- orthorhombic chromium vanadate (Cmcm): r2SCAN maximum local spin moment 2.819 μB; vs experiment: ordered moment 2.1 μB (CrVO4 type, for Cr, neutron diffraction)
- trigonal ordered CuGa0.5Al0.5O2 (P-3m1), under biaxial strain of -3% in the (0001) plane, other dimensions fixed: PBEsol (remark: doubtful) directionally averaged hole effective mass (harmonic mean) 4.106 m0
- As2Te3, sheet, -0.75% uniaxial strain along a shortest lattice vector: PBE calculated minimum direct band gap 0.885 eV
- orthorhombic PtNiSi2 (Pmn2_1): PBE D(E) averaged from about 0.2 eV below to about 0.2 eV above EF 0.301 states/eV per atom
- monoclinic ordered NiSi0.25Ge0.75 (Pm), +2% (001) biaxial strain: PBE largest Ge–ligand distance in the first coordination shell 2.905 angstrom, out-of-plane strain normal to (001) -2.199 %
- monoclinic TiMo7 (P2/m), under +3.6% shear between [100] and [010]: PBE D(E) averaged from about 0.2 eV below to about 0.2 eV above EF 0.560 states/eV per atom, E(ε) − E(0) 7.917 meV/atom, shearing stress (τ) 4.373 GPa
- trigonal SnMoS2Se2 (P3m1), +1.6% (0001) biaxial strain: LDA D(E) averaged from about 0.2 eV below to about 0.2 eV above EF 0.258 states/eV per atom, E(ε) − E(0) 4.682 meV/atom, average in-plane normal stress (+ tensile, − compressive) 2.483 GPa
- tetragonal magnesium oxide (P4_2/mnm): LDA atomic volume 12.0 Å³ per atom; vs experiment: MgO (Fm-3m): volume 9.34 Å³/atom (296 K, diffraction)
- SrGa2 (P6/mmm), +1.6% uniaxial strain along [1-100]: PBEsol D(E) averaged from about 0.2 eV below to about 0.2 eV above EF 0.464 states/eV per atom, average electron speed at the Fermi level 5.333 10⁵ m/s, E(ε) − E(0) 2.061 meV/atom, uniaxial normal stress (compression negative) 1.685 GPa
- MgTiO3 (I4/mcm): LDA (remark: doubtful) conduction-band effective mass 0.74 m0
- hexagonal tungsten(VI) oxide (P6/mmm): PBE G_VRH 115.8 GPa, VRH-averaged elastic modulus E 285.6 GPa, single-crystal elastic constant C11 378.4 GPa, single-crystal elastic constant C12 86.23 GPa, single-crystal elastic constant C13 30.01 GPa
- ZnAl2Se4 (I-4): LDA (remark: without LO-TO splitting) maximum zone-center phonon frequency (no LO-TO splitting) 382 cm^-1
- rhombohedral ZnMnS2 (R3m): LDA (remark: not the ground state) atomic volume 19.5 Å³ per atom
- rock-salt hafnium nitride: PBEsol (remark: doubtful) atomic volume 11.4 Å³ per atom; vs experiment: volume 11.53 Å³/atom (diffraction)
- L12 PtAu3 (Pm-3m), +1% uniaxial strain along [111], other dimensions held: r2SCAN (remark: doubtful: the k-mesh, or the interpolation on it, may be too coarse) D(E) averaged from about 0.2 eV below to about 0.2 eV above EF 0.438 states/eV per atom, average electron speed at the Fermi level 7.160 10⁵ m/s
- trigonal tellurium (P3_121): PBE cell parameter a 4.490 angstrom, c-axis lattice parameter 5.949 angstrom, calculated density 6.120 g/cc, average nearest-neighbor distance 2.885 angstrom; vs experiment: a = 4.457, c = 5.927 Å (trigonal (A8)), density 6.24 g/cm³ (hexagonal-rhombohedral, metallic)
- tetragonal strontium aluminum tantalate (P4/mmm), +1% (001) biaxial strain: SCAN calculated minimum direct band gap 1.942 eV
- hexagonal YAlO3 (P63/mmc): r2SCAN calculated density 4.630 g/cc, average nearest-neighbor distance 1.929 angstrom, cell parameter a 3.456 angstrom, c-axis lattice parameter 11.37 angstrom, average Y-site bond length (6 nearest neighbors) 2.250 angstrom; vs experiment: a = 3.68, c = 10.52 Å ((1,0)-type); YAlO3 (perovskite, Pnma): density 5.37 g/cm³ (single crystal)
- SnHfO3 (Pm-3m): PBE+U single-crystal elastic constant C44 65.00 GPa, Poisson's ratio (Hill) 0.288, longitudinal acoustic velocity (polycrystalline average) 5.858 km/s, transverse sound velocity vt of the polycrystalline aggregate 3.197 km/s, θD from elastic constants 438.8 K
- zinc-blende boron phosphide (F-43m): LDA atomic volume 11.3 Å³ per atom; vs experiment: volume 11.68 Å³/atom (diffraction)
- tetragonal ordered PbHf0.5Zr0.5O3 (I4mm): PW91 calculated electronic band gap 2.22 eV
- NbMn2Al (Fm-3m): AM05 atomic volume 13.0 Å³ per atom
- Bi2GaSbTe6, freestanding sheet, constrained to the Bi2InSbTe6 lattice: r2SCAN conduction-band effective mass 0.48 m0
- triclinic ordered Na3.5Li0.5B2O5 (P1), -1% (001) biaxial strain: SevenNet-l3i5 (machine-learned potential) atomic volume 11.5 Å³ per atom
- molybdenum diselenide, freestanding sheet, -1% in-plane biaxial strain: GFN1-xTB (tight binding) (remark: without LO-TO splitting) maximum zone-center phonon frequency (no LO-TO splitting) 306 cm^-1
- MnSe (P63/mmc), +1% uniaxial strain along [0001], other dimensions held: LDA maximum local spin moment 3.704 μB
- monoclinic ordered In0.625Al0.25Ga0.125S (C2): PET-OMat-S (machine-learned potential) (remark: without LO-TO splitting) maximum zone-center phonon frequency (no LO-TO splitting) 428 cm^-1
- trigonal lanthanum yttrium oxide (P3m1): PBEsol atomic volume 14.6 Å³ per atom
- trigonal InAuSb2 (P3m1): PBEsol D(E) averaged from about 0.2 eV below to about 0.2 eV above EF 0.521 states/eV per atom, average electron speed at the Fermi level 6.586 10⁵ m/s
- orthorhombic W2MoSi6 (C222), under biaxial strain of +1% in the (010) plane, other dimensions fixed: PBEsol E(ε) − E(0) 4.626 meV/atom, average in-plane normal stress (+ tensile, − compressive) 5.567 GPa
- tetragonal BaPbZr2O6 (P4/mmm), +1% (001) biaxial strain: LDA E(ε) − E(0) 3.392 meV/atom, average in-plane normal stress (+ tensile, − compressive) 3.685 GPa
- cubic PbSrZr2O6 (Fm-3m): PBEsol conduction-band effective mass 0.37 m0